Calculations on BiSbO3 (F-43m) with PBE yield a mean atomic volume of 19.1 A^3/atom.
Calculations on Rb2SiSeS2 (C2/m) with r2SCAN+rVV10 yield a mean atomic volume of 30.1 A^3/atom.
Calculations on GdPtSi (gadolinium platinum silicide) (P6$_{3}$/mmc, no. 194) with r2SCAN yield a mean atomic volume of 20.4 A^3/atom.
With r2SCAN, we obtain for Fe$_{3}$CrO$_{6}$ (iron chromium oxide) (R-3, no. 148) a mean atomic volume of 9.9 A^3/atom.
Calculations on the Li-La-Mg compound LiLa$_{2}$Mg (Fm-3m, no. 225) with r2SCAN yield a mean atomic volume of 31.3 A^3/atom.
With r2SCAN, we obtain for Li$_{3}$Al$_{2}$H$_{8}$(BH$_{4}$) (C2, no. 5) a mean atomic volume of 11.2 A^3/atom.
With r2SCAN, we obtain for LiNdS$_{2}$ (lithium neodymium sulfide) (Pmma, no. 51) a mean atomic volume of 22.9 A^3/atom.
Calculations on Cs$_{2}$K$_{2}$V$_{3}$F$_{10}$ (cesium potassium vanadium fluoride) (C2/m, no. 12) with r2SCAN+U yield a mean atomic volume of 17.3 A^3/atom.
With r2SCANh, we obtain for Sr2PdH4 (Pnma) a mean atomic volume of 14.4 A^3/atom.
Calculations on PbMn$_{2}$O$_{4}$ (lead manganese oxide) (P-1, no. 2) with r2SCAN+U+rVV10 yield a mean atomic volume of 12.9 A^3/atom.
Calculations on KNb$_{2}$O$_{4}$ (potassium niobium oxide) (Pmm2, no. 25) with r2SCAN+rVV10 yield a mean atomic volume of 14.3 A^3/atom.
Calculations on perovskite calcium ferrate(IV) (Pnma, no. 62) with r2SCAN+U yield a mean atomic volume of 10.7 A^3/atom.
Calculations on NiFeOF$_{3}$ (P-42$_{1}$m, no. 113) with r2SCAN+U yield a mean atomic volume of 11.1 A^3/atom.
With r2SCAN, we obtain for SrNd$_{2}$O$_{4}$ (strontium neodymium oxide) (Pnma, no. 62) a mean atomic volume of 15.9 A^3/atom.
Calculations on cesium chromium trichloride (CsCrCl$_{3}$) (Pbcn, no. 60) with r2SCAN+rVV10 yield a mean atomic volume of 27.3 A^3/atom. In experiments on CsCrCl3 (P63mc), the volume is 28.38 Å³/atom (diffraction).
Calculations on Ta$_{4}$WOsB$_{4}$ (tantalum tungsten osmium boride) (P4/m, no. 83) with PBE yield a mean atomic volume of 12.2 A^3/atom.